Calculated properties

We ran revPBE on B3 AgBr and found that its theoretical min. direct gap is 1.297 eV. Experiment gives AgBr (phase not stated) a smallest direct gap of 4.44 eV (4.2 K, exciton peak plus binding energy, optical absorption).

When monoclinic Ga₂CdO₄ (space group Cc) (on the lattice of PbGa2O4) is calculated with HSE06@PBE, the theoretical min. direct gap is 2.956 eV. In experiments on unstrained Ga2CdO4 (Fd-3m), the band gap is 3.5 eV (powder, diffuse reflectance).

When hexagonal Al₂TeSe (space group P6̄m2) is calculated with HSE06 hybrid DFT, the theoretical min. direct gap is 2.035 eV.

When MgZnTe2 (space group R3m) (-1.5% uniaxial strain along [11-20]) is calculated with GGA-PBEsol, the theoretical min. direct gap is 1.260 eV.

We ran HSE06@PBE on GeSiO4 (space group C2) (+4.5% uniaxial strain along [001], other dimensions held) and found that its theoretical min. direct gap is 6.260 eV.

When hexagonal Ge₂Sb₂Te₅ (at 4.5 GPa) is calculated with PBE0 (remark: doubtful: the run may have ended in a false, metastable or unconverged electronic or spin state), the theoretical min. direct gap is 0.638 eV. Measurements on Ge2Sb2Te5 (hexagonal, P-3m1) at ambient pressure find an optical gap of 0.5 eV.

When orthorhombic Zn₂CdMgS₄ (space group Amm2) is calculated with r2SCAN meta-GGA, the theoretical min. direct gap is 2.418 eV.

We ran HSE06@PBE on monoclinic Zn₄GeS₆ (space group Cc) (on the lattice of Zn4SiS6) and found that its theoretical min. direct gap is 2.306 eV.

We ran HSE06@PBE on monoclinic Bi₂InTlF₈ (space group Cm) (+1% uniaxial strain along [100]) and found that its theoretical min. direct gap is 4.560 eV.

When portlandite (CaH₂O₂) (+3% biaxial strain in the (0001) plane) is calculated with GW (G0W0@PBE), the theoretical min. direct gap is 6.566 eV.

When hexagonal AgCaP (space group P6̄2m) is calculated with HSE06 hybrid DFT, the theoretical min. direct gap is 0.219 eV.

We ran HSE06@PBE on orthorhombic AlB₅N₆ (space group Amm2) and found that its theoretical min. direct gap is 4.472 eV.